{"formula": "L21 AlFe2Ti", "case": "(1 1 0) surface plane, 6.1 Å film", "xc": "DFT-PBEsol", "surface energy per unit area [J/m^2]": 2.74}
{"formula": "Ir3NiMo2Hg2", "sg": "I4mm", "xc": "PET-OMat-S (machine-learned potential)", "formation energy from the elements [eV per atom]": 0.04}
{"formula": "RhIr2", "sg": "P-3m1", "case": "(10-10) surface plane, 9.3 Å film", "xc": "DFT-HSE06", "mean density of states in a window of roughly ±0.2 eV centred on EF [states/eV per atom]": 0.887}
{"formula": "V2MgO4", "sg": "I41/amd", "xc": "DFT-HSE06", "remark": "not the ground state", "mean density of states in a window of roughly ±0.4 eV centred on EF [states/eV per atom]": 0.007, "maximum spin magnetic moment on a single atom [μB]": 1.664, "experiment": "ordered moment = 0.7 μB (for V, neutron diffraction)"}
{"formula": "HfSeHBr", "case": "neutral vacant hafnium site (Va_Hf) in a sheet, 36-atom cell", "xc": "EV93", "remark": "doubtful", "VBM depth below vacuum [eV]": 5.80}
{"formula": "LiMnBO3", "sg": "P-6", "case": "Pd substituting for Li, 1 in 6", "xc": "DFT-r2SCAN", "remark": "not the ground state", "substitutional energy [eV]": 4.87}
{"formula": "VIrO5", "sg": "C2/c", "case": "neutral O vacancy (site 2 of 3), 28-atom cell", "xc": "r2SCAN+D3(BJ)", "mean density of states in a window of roughly ±0.4 eV centred on EF [states/eV per atom]": 0.398}
{"formula": "Au", "sg": "Fm-3m", "xc": "DFT-PBEsol", "cell length a [Å]": 4.082, "ρ_calc [g/cm3]": 19.24, "average nearest-neighbor distance ⟨dNN⟩ [Å]": 2.886, "minimum distance between any two atoms [Å]": 2.886, "experiment": "a = 4.079 Å (fcc, 298 K, X-ray diffraction), density = 19.3 g/cm³ (fc cubic, 293 K)"}